Computed values

compound	space group	system	method	remark	result	measured
SrAgGa intermetallic	No. 44	-	DFT-r2SCAN	-	atomic volume 24.3 Å^3/atom	-
cadmium mercury zinc sulfide Cd2HgZnS4	No. 160	+2% strain applied along the [1-100] axis	DFT-r2SCAN	-	ΔE vs. the undeformed cell 1.559 meV atom⁻¹; applied uniaxial stress (σ > 0 for tension) 1.056 GPa	-
S1 Se1 Te2 V2	No. 160	constrained to the Zr2SSeTe2 lattice	r²SCAN+rVV10	-	net magnetic moment μ 0.36 Bohr magnetons per atom	-
NiAs-type MgSe	P63/mmc	+2% biaxial strain in the (0001) plane	DFT-HSE06	-	theoretical smallest direct gap 3.069 eV	unstrained MgSe (zinc blende, F-43m): band gap = 4.05 eV (300 K)
Cd4 S5 Te2 Zn3	No. 160	-	DFT-PBEsol	-	heat of formation -0.54 eV/atom	-
Ag1 C4 In1 N4	No. 215	at a pressure of 6 GPa	DFT-r2SCAN	without LO-TO splitting	ω_max(Γ) 2358 cm^-1	-
HfScZn2 intermetallic	No. 225	-	WC	-	mean density of states in a window of roughly ±0.2 eV centred on EF 0.895 states/eV per atom; average band velocity magnitude at EF 2.550 10⁵ m/s	-
NaSrZnAs	Imm2	-	r²SCANh+SOC	-	atomic volume 25.2 Å^3/atom	-
SrCaAuAg intermetallic	No. 216	-	DFT (LDA)	-	atomic volume 24.2 Å^3/atom	-
CaIn3Pd4 intermetallic	No. 229	-	DFT-PBEsol	-	atomic volume 17.8 Å^3/atom	-
scandium indium gallium nitride Sc3In3Ga2N8	No. 10	-1.2% equibiaxial strain in (010)	DFT (LDA)	-	theoretical smallest direct gap 1.523 eV	-
Al1 Sb1 Te1 Zn1	No. 160	+1% strain applied along the [1-100] axis	LC-ωPBE	-	theoretical smallest direct gap 6.309 eV	-
ordered Mg0.5Hg0.5Te	No. 156	-	DFT-HSE06	-	heat of formation -0.66 eV/atom	-
Ga4P2AsSb	P3m1	-	WC	-	atomic volume 23.2 Å^3/atom	-
H1 La1 Se2	No. 11	-	r²SCAN+D3(BJ)	-	atomic volume 24.7 Å^3/atom	-
beryllium cadmium zinc sulfide BeCd2ZnS4	No. 160	-	DFT-PBEsol	without LO-TO splitting	ω_max(Γ) 602 cm^-1	-
L12 TaIr3	Pm-3m	at 2 GPa	DFT (LDA)	-	atomic volume 14.3 Å^3/atom	TaIr3 (Pm-3m) at ambient pressure: volume = 14.70 Å³/atom (diffraction)
zinc gallium sulfide Zn5Ga2S8	No. 119	-	DFT-PBEsol	-	Debye temperature ΘD from the average sound velocity 349.1 K	-
ordered ZnSe0.4Te0.6	No. 160	-	DFT-r2SCAN	-	lowest q = 0 optical phonon frequency ν_opt (minus sign if imaginary) 32.50 cm^-1; lattice thermal conductivity at 300 K, averaged over x, y and z 8.987 W/m-K; lattice thermal conductivity κ⊥ (normal to c) at 300 K 9.839 W/m-K; Tr(κL)/3 at 300 K with zero isotopic mass variance 9.305 W/m-K	-
indium gallium aluminum arsenide In2GaAlAs4	No. 8	-	DD-RSH-CAM	-	theoretical energy gap 1.07 eV	-
Hf3TiRh4Bi4 intermetallic	No. 215	-	DFT-HSE06	-	mass per unit volume 12.04 g/cm3; average nearest-neighbor distance ⟨dNN⟩ 2.727 Å; lattice constant a 6.320 Å; average Bi-site bond length (4 nearest neighbors) 2.737 Å	-
NiIn2 intermetallic	No. 225	+1% equibiaxial strain in (001)	DFT-HSE06	-	theoretical energy gap 0.00 eV	-
kesterite-type CZTSe	-	+2% equibiaxial strain in (001), other strain components zero	DFT-r2SCAN	-	ΔE vs. the undeformed cell 7.692 meV atom⁻¹; average in-plane stress (tensile positive) 2.529 GPa	-
calcium nickel zinc silicide CaNiZnSi2	No. 119	-	DFT-r2SCAN	-	mass per unit volume 4.534 g/cm3; average nearest-neighbor distance ⟨dNN⟩ 2.528 Å; lattice constant a 4.011 Å; c lattice constant 10.03 Å; average Zn-site bond length (4 nearest neighbors) 2.399 Å	-
Ni5AuSn2 intermetallic	No. 38	-	MACE-MPA-0 (machine-learned potential)	-	GH 47.00 GPa; Young's modulus E in the Hill approximation 127.5 GPa; Poisson's ratio (Voigt–Reuss–Hill average) 0.356; polycrystalline longitudinal sound velocity 4.408 km s⁻¹; polycrystalline shear wave velocity 2.083 km s⁻¹; Debye temperature ΘD from the average sound velocity 289.9 K	-
CsNO2	Imm2	-	MACE-MPA-0 (machine-learned potential)	doubtful: it relaxed to a cell whose proportions differ from the given one's by over 8%	atomic volume 25.4 Å^3/atom	-
Be2Si2N3Sb	C2	-	DFT-r2SCAN	without LO-TO splitting	ω_max(Γ) 969 cm^-1	-
ordered ZnBr0.5Cl1.5	No. 42	-	HSE06+D3(BJ)	-	theoretical energy gap 4.94 eV	-
ordered Mg0.8Cd0.2Se	No. 160	-	DFT-r2SCAN	-	conduction-band effective mass 0.20 m₀	-
silver sodium yttrium chloride AgNa2YCl6	No. 146	constrained to the KNa2YCl6 lattice	DFT-PBEsol	without LO-TO splitting	ω_max(Γ) 261 cm^-1	-
LaAu2AgAl2 intermetallic	No. 164	-	DFT-PBEsol	-	basal-plane resistivity scaling figure of merit (ρ0λ) 10.89 10⁻¹⁶ Ω m²; ρλ product along [001] 21.16 10⁻¹⁶ Ω m²; Poisson's ratio (Voigt–Reuss–Hill average) 0.315; polycrystalline longitudinal sound velocity 4.023 km s⁻¹; polycrystalline shear wave velocity 2.090 km s⁻¹; Debye temperature ΘD from the average sound velocity 256.7 K	-
Ag3AlGa2O6	C2/m	-	LDA (VWN)	-	theoretical smallest direct gap 1.106 eV	-